* GaAl4SbAs4 (Imm2), at 6 GPa: PBEsol+D3 calculated band gap E$_{g}$ 0.63 eV
* Cu2CaGeS2Te2 (Fmm2): HISS calculated band gap E$_{g}$ 2.34 eV
* Hf$_{3}$Se$_{2}$ (No. 139): vdW-DF2 calculated band gap E$_{g}$ 0.00 eV
* CdLiKSe$_{2}$ (No. 156): LDA calculated band gap E$_{g}$ 0.83 eV
* BiFeLa$_{3}$ (No. 160), (0001) plane strained biaxially by +1%: PBEsol calculated band gap E$_{g}$ 0.00 eV
* GaCu$_{2}$ScO$_{4}$ (No. 164), (0001)-plane biaxial strain: +2.25%, cell clamped out of plane: RS-DDH calculated band gap E$_{g}$ 2.30 eV
* Zn$_{2}$CaSiAs (No. 107): r²SCAN+rVV10 calculated band gap E$_{g}$ 0.00 eV
* AlIn$_{3}$Sb$_{3}$As (No. 8): HSE06 calculated band gap E$_{g}$ 0.67 eV
* Mg2HgN2 (I4/mmm): HSE06 (remark: doubtful) calculated band gap E$_{g}$ 0.38 eV
* ZnSnSb2 (I-42d): HSE06 calculated band gap E$_{g}$ 0.50 eV [expt.: band gap = 0.4 eV]
* Zn$_{2}$MgSe$_{3}$ (No. 119), (001)-plane biaxial strain: -3%, cell clamped out of plane: HSE06 calculated band gap E$_{g}$ 2.99 eV
* Zn$_{5}$STe$_{4}$ (No. 160), under +3.38% shear between [11$\bar{2}$0] and [0001]: HSE06 calculated band gap E$_{g}$ 1.45 eV
* HgZnCaF$_{6}$ (No. 44): r²SCAN+D4 calculated band gap E$_{g}$ 3.21 eV
* GeSi7 (I-42m): HSE06 calculated band gap E$_{g}$ 1.08 eV
* famatinite Cu3SbS4 (I-42m), +2% uniaxial strain along [100]: mBEEF calculated band gap E$_{g}$ 0.00 eV [expt.: unstrained Cu3SbS4 (famatinite, I-42m): band gap = 0.74 eV (298 K)]
* Ti4SeS (P-6m2): HSE06 calculated band gap E$_{g}$ 0.00 eV
* Cu$_{2}$AgI$_{4}$ (No. 111), (001) plane strained biaxially by +2.4%: HSE06 calculated band gap E$_{g}$ 0.00 eV
* CdSnSeTe (No. 31), using the SnGeSeTe cell parameters: HSE06 calculated band gap E$_{g}$ 1.16 eV
* Cr2RhAu5 (I4/mmm): PBEsol calculated band gap E$_{g}$ 0.00 eV
* SrBaLi$_{2}$P$_{2}$ (No. 164): PBEsol calculated band gap E$_{g}$ 0.86 eV
* PtNiMnSc (No. 216): r2SCAN calculated band gap E$_{g}$ 0.00 eV
* α-SnS (Pnma), +2% uniaxial strain along [001], other dimensions held: HISS calculated band gap E$_{g}$ 1.65 eV [expt.: unstrained SnS (orthorhombic (GeS-type, Pnma)): band gap = 1.09 eV (single crystal, 300 K, optical absorption)]
* Y$_{4}$C$_{2}$SSe (No. 187): LDA calculated band gap E$_{g}$ 0.00 eV
* Mo$_{4}$CoNb (No. 35), (001)-plane biaxial strain: +2.4%, cell clamped out of plane: HISS calculated band gap E$_{g}$ 0.00 eV